Experiment gives unstrained SiO2 (P3221) a volume of 12.55 Å³/atom (diffraction). With PBE+D3, we obtain for SiO2 (Ima2) (+1% biaxial strain in the (001) plane) a volume of 18 Å³/atom.

Calculations on Fe1 La1 O4 Tb1 (Cmc2₁) with PBE+U yield a volume of 14 Å³/atom.

With r2SCAN meta-GGA, we obtain for ordered Sc₀.₈In₀.₂N (R-3m) (uniaxially strained by +1.5% along [11-20]) a volume of 12 Å³/atom.

Calculations on Nb1 Si4 Ti1 V2 (Pmmm) ((010) plane strained biaxially by +1%) with PET-OMat-S (machine-learned potential) yield a volume of 14 Å³/atom.